First-principles data

r²SCAN run on Ag3Sb (space group Pmm2), (100) in-plane biaxial strain of +2% finished: cell volume per atom = 20.0 Å^3/atom; vs lab value: unstrained Ag3Sb (Pmm2): volume = 18.93 Å³/atom (diffraction)